DFT results

With r2SCAN, we obtain for ScZr3 (Imm2) a bulk modulus of 84 GPa. Calculations on K3Po2S (P-62m) with r²SCAN+rVV10 yield a field gradient Vzz (Po) of 163 ×10²¹ V/m², a field gradient's asymmetry (Po) of 0.00, a field gradient Vzz (S) of 28.9 ×10²¹ V/m², a field gradient's asymmetry (S) of 0.00, a quadrupole coupling size (S) of 48.5 MHz and a highest NQR line (S) of 24.2 MHz. Calculations on orthorhombic Pb3SnTe4 (Pmn21) with r²SCAN shifted to the HSE06 gap with spin–orbit coupling yield a refractive index at long wavelengths of 4.20, an electronic permittivity of 17.7, a refractive index at 589 nm of 3.74, a birefringence at long wavelengths of 1.466, a birefringence at 589 nm of 0.673 and an onset of direct absorption at 1 per μm of 0.81 eV. Experimentally, Sn0.25Pb0.75Te (alloy, Fm-3m) has an electronic permittivity of 38 (film, 300 K, infrared reflectivity). With r2SCAN, we obtain for orthorhombic TaMnNi (Imma) a net magnetic moment of 0.0 μB/atom.